With GGA-PBEsol, we obtain for the (11-20) surface of RbO3Cl [R3m] (12.1 Å film) an ionization potential of 6.5 eV.
Calculations on Rh2Al5 [P63/mmc] with GGA-PBEsol yield a unit cell dimension a of 7.880 Å and a unit-cell edge length c of 7.828 Å. Experimentally, Rh2Al5 (P63/mmc) has a = 7.893, c = 7.854 Å (D8_11).
Calculations on an atomically thin sheet of C [R-3m] (3 layers) with HSE06 (remark: doubtful) yield a work function Φ of 4.3 eV. As measured, C (graphene) has a work function of 4.5 eV (monolayer, undoped).
Calculations on CdGeI4 [Pm] with HSE06@PBE yield a calculated lowest direct bandgap of 2.965 eV.
Calculations on a neutral Co vacancy (4-fold site) in Co3Al2GeO8 [Imm2] (28-atom cell) with GGA-PBEsol yield a mean radial shift ⟨Δr⟩ of the defect's first neighbours (negative if inward) of 0.110 Å and a maximum change in position of a host atom of 0.220 Å.
Calculations on the (101) facet of CuAl2-type CrSb2 (10.8 Å film) with GGA-PBE yield a magnetic moment per atom of 0.8 μB/atom.
With GGA-PBEsol, we obtain for the (010) facet of FeB-type YNi [Pnma] (6.1 Å film) a surface energy of 1.4 J/m².
Calculations on the (10-10) facet of lithium-intercalated graphite (LiC6) (3.7 Å film) with GGA-PBE yield a density of states within about 0.2 eV of the Fermi energy of 0.184 states/eV per atom.
With PET-OMat-S (machine-learned potential), we obtain for the point defect Sn_{Al} in AgAlTe2 [R3m] (1 in 7) a ΔE_sub of 0.1 eV.
With AM05, we obtain for the point defect Pd_{Li}× in Heusler LiPd2Ga (32-atom cell, from the pure elements) (remark: doubtful: it includes the strain energy of another functional's geometry) an E_f of 0.8 eV.
With HSE06@PBE, we obtain for Al2TaNbN4O2 [P1] a calculated max. energy gap near EF of 4.388 eV and a calculated ε(lowest unoccupied) − ε(highest occupied) of 4.388 eV.
Calculations on the (110) facet of TiMoN [I41md] (7.4 Å film) with GGA-PBE yield a density of states within about 0.2 eV of the Fermi energy of 0.832 states/eV per atom.
With PBE+D3(BJ), we obtain for the point defect V_{Br}× in ZrTiBr3Cl3 [P31m] (24-atom cell) a density of states within about 0.4 eV of the Fermi energy of 0.445 states/eV per atom, a spin polarization near EF of 58.48 %, a total magnetic moment per cell of 2.434 μB and a maximum atom-resolved spin moment of 0.802 μB.
With GGA-PBEsol, we obtain for SnGe4CSi14 [P1] (remark: doubtful: it includes the strain energy of another functional's geometry) a formation energy from the elements of 0.1 eV per atom.
Calculations on beta-MoSi2 [P6222] with AM05 (remark: doubtful: it includes the strain energy of another functional's geometry) yield a formation energy from the elements of -0.6 eV per atom. In the lab, MoSi2 (I4/mmm) shows a formation enthalpy of -132 kJ/mol (298 K, Knudsen effusion).
Calculations on the point defect Fe_{Mo} (next to 6 Se) in MoSeTe [P-6m2] (1 in 8) with rev-vdW-DF2 yield a ΔE_sub of 2.2 eV.
Calculations on the (010) facet of Ga3AlP2As2 [Cm] (7.9 Å film) with RPBE yield an ionization potential of 5.1 eV.
Calculations on an atomically thin sheet of Cd3Br4Cl2 [P-1] (2 layers) with r2SCAN+D3(BJ) yield an EA of 3.8 eV.
Calculations on the (11-20) facet of Mg2AsCl [R3m] (8.7 Å film) with SCAN yield an ionization potential of 5.5 eV.
With PET-MAD-S 1.6 (machine-learned potential), we obtain for the (100) facet of Cd3STe2 [I-4m2] (4.5 Å film) a surface energy of 0.3 J/m².
With GGA-PBEsol, we obtain for Bi substituting for Ge (site 2 of 7) in Ge7C [P3m1] (3.57% Bi) a density of states within about 0.4 eV of the Fermi energy of 0.161 states/eV per atom.
With GGA-PBEsol, we obtain for the (010) facet of TiPtSi [Pnma] (7.6 Å film) a work function Φ of 4.5 eV.
With PET-OMAD-S (machine-learned potential), we obtain for PdAuCuSn2 [P3m1] a K0 of 104 GPa.
With HSE06, we obtain for the (010) surface of Bi2Sb2S3Te3 [Cm] (8.3 Å film) a calculated lowest direct bandgap of 1.641 eV.
With LDA, we obtain for a neutral Rb interstitial in rock-salt RbBr [Fm-3m] (32-atom cell, Br-rich) (remark: doubtful: it includes the strain energy of another functional's geometry) an E_f of 5.5 eV.
With PET-OMat-S (machine-learned potential), we obtain for HfSnS2Se2 [C2] an average volume per atom of 33 Å^3/atom.
With GGA-PBE, we obtain for the (110) facet of CoNiAl2 [Pmm2] (6.5 Å film) a work function Φ of 4.5 eV.
Calculations on the (010) facet of C54-TiSi2 (8.2 Å film) with GGA-PBEsol yield a surface energy of 2.2 J/m².
Calculations on a sheet of SnCuO2 [P4mm] (4 layers) with vdW-DF-cx (remark: doubtful) yield a work function Φ of 5.2 eV.
Calculations on the point defect V_{O}× (next to 2 Ga and 1 Sc) in ScGa3O6 [Cm] (30-atom cell) with GGA-PBE yield a mean radial shift ⟨Δr⟩ of the defect's first neighbours (negative if inward) of -0.056 Å and a maximum change in position of a host atom of 0.569 Å.
Calculations on the point defect V_{In}× in In2GaAlSb4 [Pmm2] (32-atom cell, from the pure elements) with GGA-PBE yield an E_f of 2.3 eV.
Calculations on a neutral Ti vacancy in ZrTi2N3 [P-3m1] (24-atom cell) with r²SCAN yield a mean radial shift ⟨Δr⟩ of the defect's first neighbours (negative if inward) of 0.097 Å and a maximum change in position of a host atom of 0.110 Å.